According to r2SCAN meta-GGA, Cr2O3 in R-3c has a max. atomic moment of 2.35 μ_B, a saturation magnetization of 0.00 T and an energy by which FM order is favored over the best competing order of -72 meV per magnetic atom. Experimentally, it has an ordered moment of 2.8 μB (for Cr, 4.2 K). At the r2SCAN meta-GGA level, Si3TeO8 in C2 shows an E_f of -2.46 eV/atom. According to DFT (PBE), the praseodymium lutetium oxide Pr₂Lu₄O₉ in #12 (remark: 4f moments left out) has a net magnetic moment μ of 0.00 μ_B/atom. At the DFT (PBEsol) level, Cs₂Mo₃AsS₂ in #38 shows an E_f of -0.71 eV/atom. At the r2SCAN meta-GGA level, the calcium nickel germanide CaNi₃Ge₂ in #191 shows a cell volume per atom of 14.9 A^3/atom. At the DFT (PBE) level, L12 Pt₃Ga shows a K0 of 216 GPa. According to r2SCAN meta-GGA, the hafnium copper antimonide Hf₅CuSb₃ in #193 has a calculated VBM–CBM gap of 0.00 eV. According to r2SCAN+rVV10, RbVI3 in P63/mmc has a mass per unit volume of 4.65 g/cm³, an energy above the convex hull of competing phases of 1 meV per atom and a cohesive energy per atom of 3.22 eV/atom. At the r2SCAN+rVV10 level, the lanthanum ruthenium iodide La₃RuI₃ in #162 shows a net magnetic moment μ of 0.00 μ_B/atom. At the r2SCAN meta-GGA level, intermetallic ZrFe₄Al₈ in #139 (non-spin-polarized) shows a cell volume per atom of 13.6 A^3/atom. At the r2SCAN meta-GGA level, Na₂CO₃ in #194 shows a cell volume per atom of 12.0 A^3/atom. In the lab, Na2CO3 (C2/m) shows a volume of 11.56 Å³/atom (295 K, diffraction). According to r2SCAN meta-GGA, the cesium rubidium indium fluoride CsRb₂InF₆ in #15 has a net magnetic moment μ of 0.00 μ_B/atom.